In4S3Te3 [C2/m], +2% biaxial strain in the (100) plane | r²SCAN+rVV10 | lattice parameter along the a axis 19.58 Å | unit-cell parameter b 4.044 Å | c lattice constant 7.202 Å | crystal density 5.503 g/cc | average nearest-neighbor distance 2.682 Å | minimum distance from Te to its nearest neighbors 2.818 Å
SiGeCO6 [P2] | GGA-PBE | lattice parameter along the a axis 4.853 Å | unit-cell parameter b 5.383 Å | c lattice constant 4.873 Å | crystal density 3.082 g/cc | average nearest-neighbor distance 1.504 Å | angle β between the conventional lattice vectors a and c 118.0 degrees
Mn3AlC [Pm-3m], spins ferromagnetic | GGA-PBE | lattice parameter along the a axis 3.800 Å | crystal density 6.169 g/cc | average nearest-neighbor distance 2.057 Å; vs experiment: Mn3AlC (Pm-3m): a = 3.869 Å (powder, X-ray diffraction)
AuCu5Sn6 [C2/m], uniaxially strained by +0.5% along [100] | GGA-PBEsol | lattice parameter along the a axis 21.72 Å | unit-cell parameter b 4.138 Å | c lattice constant 5.095 Å | crystal density 8.897 g/cc | average nearest-neighbor distance 2.612 Å | minimum distance from Au to its nearest neighbors 2.548 Å